DFT results

compound, space group, system, experiment, functional, volume [Å3/atom]
Hg₃STe₂, No. 36, -, -, DFT-LDA, 30.5
CsLi2VO4, I-42m, -, -, r²SCAN, 14.7
InTlRb₂O₄, No. 10, -, -, r2SCAN+D3(BJ)-ATM, 16.0
HfTiCAs, No. 187, -, -, GGA-PBEsol, 14.2
ScInAl2N4, C2/m, -, -, PET-OMat-S (machine-learned potential), 10.3
Sr₂SiO₄, No. 70, -, -, HSE, 15.1
MgFrI₃, No. 194, -, -, SCAN, 42.1
6H-ZnS, P63mc, at 1.5 GPa, "ZnS (10-layer polytype, P63mc) at ambient pressure: volume 19.76 Å³/atom (diffraction)", HSE, 19.6